r²SCAN predicts that LuBiV2O8 in I-4m2, no. 119 has a cell volume per atom of 14 Å³/atom.
SevenNet-l3i5 (machine-learned potential) gives CsRb3Te2 in P-4m2, no. 115 a cell volume per atom of 55 Å³/atom.
vdW-DF3-opt2 gives GePTe3 in R-3, no. 148 (+1.5% biaxial strain in the (0001) plane) a cell volume per atom of 29 Å³/atom.
As measured, unstrained Si (Fd-3m) has a volume of 20.02 Å³/atom (298 K, diffraction). GGA-PBEsol gives hexagonal diamond silicon in P63/mmc, no. 194 (-0.75% biaxial strain in the (0001) plane) a cell volume per atom of 20 Å³/atom.
GGA-PBEsol gives MnAl in P4/mmm (at 5 GPa) a cell volume per atom of 12 Å³/atom.
r²SCAN predicts that MgLu3O in Pm-3m has a cell volume per atom of 21 Å³/atom.
PBEsol+U+D3(BJ) predicts that Cd2BiSbO6 in R-3, no. 148 has a cell volume per atom of 13 Å³/atom.
When BP (F-43m) is measured, the volume is 11.77 Å³/atom (diffraction). GGA-PBEsol gives wurtzite boron phosphide in P63mc, no. 186 a cell volume per atom of 12 Å³/atom.
rev-vdW-DF2 gives FePdP in P4/nmm, no. 129 (remark: doubtful) a cell volume per atom of 13 Å³/atom.
PET-OMat-S (machine-learned potential) predicts that Na2LiAlI4 in I4/mmm, no. 139 has a cell volume per atom of 34 Å³/atom.
HSE gives Na2SrOsO6 in Fm-3m, no. 225 a cell volume per atom of 15 Å³/atom.
GGA-PBEsol predicts that BeZnHg4TeSe5 in Cm, no. 8 has a cell volume per atom of 26 Å³/atom.